Computed values

- Cs2HfCl6 [Fm-3m], +3% biaxial strain in the (110) plane: DFT (PBEsol) (remark: doubtful) average electron effective mass 1.94 mₑ
- rhombohedral ordered ScGa0.5Al0.5O3 [R3]: r2SCAN meta-GGA (remark: doubtful: it includes the strain energy of another functional's geometry) formation energy per atom -3.25 eV atom⁻¹
- rhombohedral AgAu5AlSn [R3m]: PW91 calculated bandgap energy 0.00 eV
- monoclinic CdSnO3 [C2/m]: DFT (PBEsol) formation energy per atom -1.42 eV atom⁻¹
- ScBa2NbO6 [P4/mmm], +1.6% biaxial strain in the (001) plane, other dimensions held: TPSS calculated bandgap energy 0.65 eV
- trigonal ordered Cd0.5Hg0.5Te [P3m1]: r2SCAN meta-GGA lowest zone-centre optic mode frequency (negative when imaginary) 22.08 cm^-1
- ordered SnS0.5Se0.5, two-dimensional structure: PBE0@PBE ionization potential 4.73 eV
- tetragonal NiFe [P4/nmm], -2% biaxial strain in the (110) plane: DFT (PBE) density of states N(E) averaged over approximately EF ± 0.2 eV 0.891 states/eV per atom, average Fermi velocity 3.016 10⁵ m/s, largest on-site spin moment 2.624 Bohr magnetons, energy relative to the unstrained structure 4.787 meV atom⁻¹, average of the two in-plane principal stresses (tension taken as positive) -3.499 GPa [experimental value: unstrained NiFe (alloy, Fm-3m): ordered moment = 2.6 μB (for Fe, neutron diffuse scattering)]